Simulation summary

Q: What does r²SCAN give for Sr2LuNbO6 (space group C2/m)?
A: The calculated min. direct gap is 3.610 eV.

Task: estimate the r²SCAN+D4 result for BiOF (space group R-3m).
Answer: calculated min. direct gap 3.679 eV
Measurements on BiOF (P4/nmm) find a band gap of 3.64 eV (optical gap).

Task: estimate the HSE12s result for SiGeS4 (space group I-4) (-3% biaxial strain in (100), no Poisson relaxation).
Answer: calculated min. direct gap 3.980 eV

Task: estimate the r²SCAN result for Sr2BiSbO6 (space group R-3).
Answer: calculated min. direct gap 3.364 eV

Task: estimate the HSE06@PBE result for K2GeF6 (potassium hexafluorogermanate) (space group P-3m1) (+2.4% biaxial strain in (0001), no Poisson relaxation).
Answer: calculated min. direct gap 8.323 eV

Task: estimate the GGA-PBEsol result for InAl4P2As3 (space group I-4m2).
Answer: calculated min. direct gap 1.198 eV

Q: What does r²SCANh give for GeH2Br2 (dibromogermane) (space group C2/c)?
A: The calculated min. direct gap is 5.391 eV.

Task: estimate the GFN1-xTB (tight binding) result for c-titanium disulfide (-0.8% uniaxial deformation along [001]).
Answer: calculated min. direct gap 0.265 eV

Q: What does evGW0@PBEsol give for PbGe4O9 (lead tetragermanate) (space group C2) (+2.4% uniaxial deformation along [100])?
A: The calculated min. direct gap is 5.519 eV.

Task: estimate the r²SCAN+D3(BJ) result for YCuP2S6 (space group P-31c).
Answer: calculated min. direct gap 1.567 eV

Task: estimate the GGA-PBEsol result for AuAlSe2 (space group I-42d) (in the AgAlSe2 lattice) (remark: doubtful: the gap is so narrow that the bands may be crossed or inverted).
Answer: calculated min. direct gap 0.043 eV

Q: What does rev-vdW-DF2 give for Hf2ZrSn2Se10 (space group P-3m1) ((0001) biaxial strain, ε = +1%)?
A: The calculated min. direct gap is 0.840 eV.

Q: What does r²SCAN give for Cd3Hg2S3Te2 (space group I-4m2) (+2.4% uniaxial deformation along [001])?
A: The calculated min. direct gap is 0.183 eV.

Q: What does r²SCAN give for Pb4CaO5 (space group I4/m)?
A: The calculated min. direct gap is 0.947 eV.

Q: What does SCAN give for K3SeF (space group Pm-3m) (in the K3TeF lattice)?
A: The calculated min. direct gap is 2.595 eV.

Task: estimate the GGA-PBEsol result for Ga2AlP3 (space group Cm) (Cm order with 44% unlike pairs).
Answer: calculated min. direct gap 1.452 eV

Task: estimate the r²SCAN+D3(BJ) result for Hf2Zr2S7Se (space group P3m1) (+2% uniaxial deformation along [0001]).
Answer: calculated min. direct gap 1.339 eV

Q: What does GW (G₀W₀@r²SCAN) give for GaSbO4 (gallium antimonate) (space group C2/m) (+1.5% [010]/[001] shear strain)?
A: The calculated min. direct gap is 3.922 eV.

Task: estimate the DD-PBE0 result for C7H7BrO4 (space group P-1).
Answer: calculated min. direct gap 5.472 eV

Task: estimate the optB88-vdW result for CdZnSe2 (space group P3m1) (in the CdZnS2 lattice).
Answer: calculated min. direct gap 1.011 eV
In the lab, unstrained CdZnSe2 (alloy, F-43m) shows a band gap of 2.1 eV (experimental value quoted from Adachi's 2009 compilation).

Task: estimate the HSE result for GeCN2 (space group P63/mmc).
Answer: calculated min. direct gap 1.932 eV

Task: estimate the DD-r²SCANH result for C29H23OP (space group Cc) (at 0.5 GPa).
Answer: calculated min. direct gap 5.869 eV

Task: estimate the HSE result for K2GeBr6 (space group I4/m).
Answer: calculated min. direct gap 2.219 eV and median photon energy hν for optical transitions 8.889 eV

Q: What does GGA-PBEsol give for Pb2ScTaO6 (lead scandium tantalate) (space group Pmm2) (in the Pb2FeTaO6 lattice)?
A: The calculated min. direct gap is 2.268 eV.

Q: What does GGA-PBEsol give for Cs2U2O7 (cesium diuranate) (space group C2/m) (+2.25% biaxial strain in (001), no Poisson relaxation)?
A: The calculated min. direct gap is 1.592 eV.

Q: What does DD-r²SCANH+SOC give for W2S3Se (space group R3m) ((0001) biaxial strain, ε = -2.4%)?
A: The calculated min. direct gap is 2.281 eV.

Task: estimate the B1WC result for SrAsH (space group R3m) (+1.5% biaxial strain in (0001), no Poisson relaxation).
Answer: calculated min. direct gap 2.308 eV and median photon energy hν for optical transitions 5.365 eV

Q: What does HSE give for Sr2AgO2I (space group R-3m)?
A: The calculated min. direct gap is 3.842 eV, the direction-averaged hole mass mh (harmonic mean) is 0.652 m_e and the median photon energy hν for optical transitions is 7.894 eV.

Q: What does WC give for SnSi5 (space group R32)?
A: The calculated min. direct gap is 0.591 eV.

Q: What does mBEEF give for Pb4ZnS4Te (space group I4/m)?
A: The calculated min. direct gap is 1.497 eV.

Q: What does HSE give for antiperovskite Ca3SnO (+0.75% uniaxial deformation along [111])?
A: The calculated min. direct gap is 0.457 eV, the strain energy per atom is 0.436 meV atom⁻¹ and the tension-positive uniaxial stress is 0.973 GPa.

Task: estimate the r²SCAN-L result for Li2CaPbCl6 (space group R3) (uniaxial ε_[0001] = +3%, ε⊥ = 0).
Answer: calculated min. direct gap 4.622 eV